First-principles data

Hf2Mn2Al3 in P6/mmm was studied in r2SCAN+rVV10 (remark: not the ground state), where its volume equals 16.9 Å³/atom.
Within GGA-PBEsol, KGaPo2 in I4/mcm is found to have a volume of 33.2 Å³/atom.
chalcopyrite AgGaSe2 (at 1.5 GPa) was studied in r²SCAN, where its volume equals 24.3 Å³/atom. In the lab, AgGaSe2 (I-42d) at ambient pressure shows a volume of 24.26 Å³/atom (diffraction).
TaO in R-3m, no. 166 (at 4 GPa) was studied in GGA-PBEsol, where its volume equals 10.7 Å³/atom. Experiment gives TaO (Fm-3m) at ambient pressure a volume of 10.50 Å³/atom (diffraction).